ZrHfO4 (P-4m2), -1% biaxial strain in the (001) plane | HSE06@PBE | calculated smallest direct gap: 6.428 eV
tin platinum sulfide (Sn3PtS8) (R-3m), +0.8% biaxial strain parallel to (0001) | GW (G₀W₀@PBEsol) | calculated smallest direct gap: 1.740 eV
2H-WSe2, uniaxial [0001] strain of -3.6%, laterally clamped | PBE+D3(BJ) | calculated smallest direct gap: 1.502 eV [measured: unstrained WSe2 (2H, P63/mmc): smallest direct gap = 1.73 eV]
LiCuBr2 (Pmn21), on the lattice of LiCuCl2 | PBEsol | calculated smallest direct gap: 1.535 eV
cubic Cs3AlF6 (Fm-3m), under uniaxial strain of -1% in the [110] direction | PBE0@PBE | calculated smallest direct gap: 9.605 eV
barium lead tin oxide (BaPbSn2O6) (Pm) | PBE | calculated smallest direct gap: 0.894 eV
K3RbSeTe4 (Imm2), -1% biaxial strain parallel to (001) | HSE06 | calculated smallest direct gap: 1.176 eV
Pt3S2Se4 (C2/m) | PBE0 | calculated smallest direct gap: 0.622 eV
Cs2Sn2Cl3Br3 (Pmm2), -2.4% biaxial strain parallel to (001) | HSE06 | calculated smallest direct gap: 1.054 eV [measured: unstrained CsSnCl1.5Br1.5 (alloy, Pm-3m): band gap = 2.26 eV (diffuse reflectance)]
tungsten molybdenum oxide (WMoO4) (P-6m2), +2% biaxial strain parallel to (0001) | mBJ (remark: doubtful: the gap is so narrow that the bands may be crossed or inverted) | calculated smallest direct gap: 1.398 eV
indium aluminum phosphide (In3AlP4) (Amm2), under uniaxial strain of +2% in the [010] direction | HSE06@PBE | calculated smallest direct gap: 1.532 eV [measured: In3AlP4 (alloy, P63mc): band gap = 2.05 eV (nanostructure, 300 K, cathodoluminescence)]
HfOF2 (P4/mmm), at 3 GPa | HSE06 | calculated smallest direct gap: 5.580 eV
GeSc2Se2Te2 (I-4m2), at 4 GPa | SCAN | calculated smallest direct gap: 0.378 eV
calcium aluminum tantalum oxide (Ca2AlTaO6) (I4/m), under 4 GPa pressure | LDA | calculated smallest direct gap: 4.123 eV
Ga4P2SbAs (Cm), +2.4% biaxial strain parallel to (001) | PW91 (remark: doubtful: the gap is so narrow that the bands may be crossed or inverted) | calculated smallest direct gap: 0.094 eV
CdZnSe2 (R3m) | HSE06@PBE | calculated smallest direct gap: 1.420 eV [measured: CdZnSe2 (alloy, F-43m): band gap = 2.1 eV (experimental value quoted from Adachi's 2009 compilation)]
Ge2Sb2S5 (Cm), +1% biaxial strain in the (001) plane | HSE06@PBE | calculated smallest direct gap: 0.638 eV
Sb2O5 (P21/c), under 2.5 GPa pressure | vdW-DF2 | calculated smallest direct gap: 0.462 eV
indium gallium nitride (InGa2N3) (Cm), under uniaxial strain of -2% in the [010] direction | HSE06@PBE | calculated smallest direct gap: 1.702 eV
Cd5Se4Te (I-4m2) | revPBE+D3(BJ) | calculated smallest direct gap: 0.584 eV [measured: CdSe0.8Te0.2 (alloy, P63mc): band gap = 1.56 eV (film, optical absorption)]
wurtzite MgTe, +1% biaxial strain parallel to (0001) | PBE0@PBE | calculated smallest direct gap: 3.701 eV [measured: unstrained MgTe (β, wurtzite, P63mc): band gap = 3.49 eV (direct)]
SnNF (F-43m) | GW (G₀W₀@PBE) | calculated smallest direct gap: 0.818 eV
calcium titanium oxide (CaTiO3) (Pm-3m), in the unit cell of SrTiO3 | HSE03 | calculated smallest direct gap: 3.598 eV [measured: unstrained CaTiO3 (orthorhombic perovskite, Pnma): smallest direct gap = 3.5 eV (Gamma-Gamma, approximate)]
HfSi2N4 (P21/m) | LDA | calculated smallest direct gap: 2.193 eV